{"formula": "monoclinic Ba2O21Ta6Te2", "sg": "C2/m", "xc": "DFT (r2SCAN)", "cell volume per atom [Å³ per atom]": 14.7, "expt.": "volume = 14.48 Å³/atom (diffraction)"}
{"formula": "schafarzikite-type NiO4Sb2", "xc": "r²SCAN+U+rVV10", "magnetization M [μB/atom]": 0.00}
{"formula": "cubic B6Li", "sg": "Pm-3m", "xc": "DFT (r2SCAN)", "rigidity modulus [GPa]": 72.1, "Young's modulus [GPa]": 185}
{"formula": "antifluorite CMg2", "xc": "the Wannier-Mott model (on r²SCAN's masses and permittivity)", "remark": "by the Wannier-Mott model", "computed E_b of the optical-gap exciton [eV]": 0.03}
{"formula": "orthorhombic Br4Rb2Sr", "sg": "Pbam", "xc": "r²SCAN+rVV10", "ΔH_f [eV atom⁻¹]": -2.18}
{"formula": "orthorhombic CdO3Ti", "sg": "Pna21", "xc": "r²SCAN+rVV10 (on a learned potential's structures, which DFT didn't relax again where its forces were small, with any size correction from that potential's own relaxations)", "remark": "here with no correction for the supercell's size", "3D percolation barrier for vacancy-mediated O migration [eV]": 0.42}
{"formula": "orthorhombic Cu4La3Si4", "sg": "Immm", "xc": "DFT (r2SCAN)", "crystallographic density D_x [g/cm^3]": 6.18, "energy above the lowest-energy combination of other phases [meV per atom]": 93, "cohesion energy [eV atom⁻¹]": 4.75, "electronic DOS g(E_F) [per eV per atom]": 0.29}
{"formula": "monoclinic N3Sr2Ta", "sg": "C2/c", "xc": "DD-r²SCANH with spin-orbit coupling", "DD-r2SCANH minimum direct gap minus fundamental gap [eV]": 0.04}
{"formula": "tetragonal GdNaO2", "sg": "I41/amd", "xc": "DFT (r2SCAN)", "maximum atomic magnetic moment μ_max [Bohr magnetons]": 6.86, "μ_0M [T]": 0.00, "FM stabilisation energy against the most favourable competing order [meV per magnetic atom]": -6}
{"formula": "cubic ordered Ga0.25Al0.75Sb", "sg": "P-43m", "xc": "QSGW", "computed E_g [eV]": 1.45}
{"formula": "orthorhombic BF8Sb", "sg": "Cmcm", "xc": "DFT (r2SCAN)", "electronic dielectric permittivity ε_el (r2SCAN meta-GGA)": 1.99}
{"formula": "orthorhombic NiRh2Tb2 (001) surface", "sg": "Cmce", "case": "non-spin-polarized", "xc": "DFT (r2SCAN)", "γ_surf [J m⁻²]": 1.55}